Benchmark for C6H15Cl3N3Sc (P21/m)

Volume
- calculated, r2SCAN+rVV10: 10.95 Å³/atom
- expt.: 11.37 Å³/atom (150 K, diffraction)